Calculated properties

[HSE06+D3] orthorhombic silicon disulfide: V/N = 23 Å³ per atom [measured: volume 24.65 Å³/atom (diffraction)]
[PBE0] Cs4Ge(P2Se6)2 in Pca21, no. 29, r2SCAN+rVV10 optimized structure (remark: it relaxed far from the starting structure): calculated band gap = 2.8 eV [measured: Cs4Ge(P2Se6)2 (orthorhombic): band gap 2.0 eV]